KBaVF6 (space group P3m1), neutral fluorine vacancy defect (Va(F)) (site 1 of 2), 27-atom cell by r2SCAN+D3(BJ) -> computed largest spacing between adjacent energy levels near the Fermi level 4.127 eV, computed HOMO-LUMO gap 0.000 eV
RbNaTa2O6 (space group P4/mmm) by HSE -> computed largest spacing between adjacent energy levels near the Fermi level 3.514 eV, computed HOMO-LUMO gap 3.514 eV
MgZnO2 (space group C222), indium at the zinc position (In(Zn)) (site 2 of 2), 1 in 12 by r2SCAN+D3(BJ)-ATM -> computed largest spacing between adjacent energy levels near the Fermi level 2.264 eV, computed HOMO-LUMO gap 0.000 eV; vs lab value: Mg0.5Zn0.5O (alloy): band gap 4.5 eV (film)
ScIn2GaO6 (space group Cm), neutral oxygen vacancy defect (v(O)) (next to 3 In and 2 Sc), 30-atom cell by HSE -> computed largest spacing between adjacent energy levels near the Fermi level 2.312 eV, computed HOMO-LUMO gap 2.312 eV
wurtz-stannite AgCd2GaS4, platinum at the silver position (Pt(Ag)), 1 in 4 by HSE12s -> computed largest spacing between adjacent energy levels near the Fermi level 1.491 eV, computed HOMO-LUMO gap 1.491 eV, net magnetic moment of the simulation cell (spin only) 1 μB, maximum site-projected spin moment 0.591 μB; vs lab value: undoped AgCd2GaS4 (Pmn21): band gap 2.15 eV (300 K)
Na3Mg2BiO6 (space group C2/m), neutral magnesium vacancy defect (v(Mg)), 36-atom cell by r²SCAN -> computed largest spacing between adjacent energy levels near the Fermi level 3.072 eV, computed HOMO-LUMO gap 0.000 eV
W2MoS5Te (space group P3m1), P substituting for S (site 2 of 5), 1 in 20 by BEEF-vdW -> computed largest spacing between adjacent energy levels near the Fermi level 0.462 eV, computed HOMO-LUMO gap 0.000 eV
MgCd4S3Se2 (space group Cm) by r²SCAN -> computed largest spacing between adjacent energy levels near the Fermi level 1.280 eV, computed HOMO-LUMO gap 1.280 eV
InAl3P2As2 (space group Pm), neutral interstitial phosphorus (P(i)), 32-atom cell by r²SCAN (remark: doubtful) -> computed largest spacing between adjacent energy levels near the Fermi level 0.451 eV
BaCaZnSb2 (space group Cmc21), bismuth at the antimony position (Bi(Sb)) (8-fold site), 1 in 12 by DD-RSH-CAM -> computed largest spacing between adjacent energy levels near the Fermi level 0.648 eV, computed HOMO-LUMO gap 0.648 eV
SO3 (sulfur trioxide) (space group P21/c), hydrogen at the oxygen position (H(O)) (site 1 of 3), 1 in 24 by LMBJ (remark: doubtful) -> computed largest spacing between adjacent energy levels near the Fermi level 5.332 eV
TlSnCl3 (thallium tin trichloride) (space group R3c), selenium at the chlorine position (Se(Cl)), 1 in 18 by AM05 -> computed largest spacing between adjacent energy levels near the Fermi level 1.070 eV, computed HOMO-LUMO gap 0.000 eV
Cd2Zn4SSe5 (space group Cm), aluminum at the zinc position (Al(Zn)) (site 4 of 4), 1 in 12 by HSE -> computed largest spacing between adjacent energy levels near the Fermi level 1.892 eV, computed HOMO-LUMO gap 0.000 eV
Zn6S3Se2Te (space group Cm), neutral zinc vacancy defect (v(Zn)) (next to 1 S, 1 Se and 2 Te), 36-atom cell by r2SCAN0+SOC -> computed largest spacing between adjacent energy levels near the Fermi level 2.146 eV, computed HOMO-LUMO gap 2.146 eV
TaAt4 (space group C2/m), niobium at the tantalum position (Nb(Ta)), 25% Nb by TPSSh -> computed largest spacing between adjacent energy levels near the Fermi level 0.577 eV, computed HOMO-LUMO gap 0.577 eV
In5AlSb6 (space group P-4m2), neutral antimony vacancy defect (v(Sb)) (site 3 of 3), 24-atom cell by HSE -> computed largest spacing between adjacent energy levels near the Fermi level 0.343 eV, computed HOMO-LUMO gap 0.000 eV